Benchmark for AcOCl (P4/nmm)

### Lattice constant a
| source | value | notes |
|---|---|---|
| r2SCAN | 4.258 Å | calculated |
| HSE06 | 4.248 Å | calculated |
| expt. | 4.24 Å | PbFCl type, X-ray diffraction |
| expt. | 4.25 Å | PbFCl type |

### Density
| source | value | notes |
|---|---|---|
| HSE06 | 7.17 g/cm³ | calculated |
| r2SCAN+rVV10 | 7.26 g/cm³ | calculated |
| PBEsol | 7.41 g/cm³ | calculated |
| rev-vdW-DF2 | 7.25 g/cm³ | calculated |
| r2SCAN | 7.14 g/cm³ | calculated |
| expt. | 7.23 g/cm³ | PbFCl type, X-ray density from lattice constants, X-ray diffraction |

### Volume
| source | value | notes |
|---|---|---|
| PBEsol | 20.78 Å³/atom | calculated |
| HSE06 | 21.44 Å³/atom | calculated |
| MACE-MPA-0+D3(BJ) (machine-learned potential) | 20.51 Å³/atom | calculated |
| r2SCAN+rVV10 | 21.23 Å³/atom | calculated |
| MACE-MPA-0 (machine-learned potential) | 21.84 Å³/atom | calculated |
| rev-vdW-DF2 | 21.26 Å³/atom | calculated |
| r2SCAN | 21.57 Å³/atom | calculated |
| LDA | 20.22 Å³/atom | calculated |
| expt. | 21.31 Å³/atom | diffraction |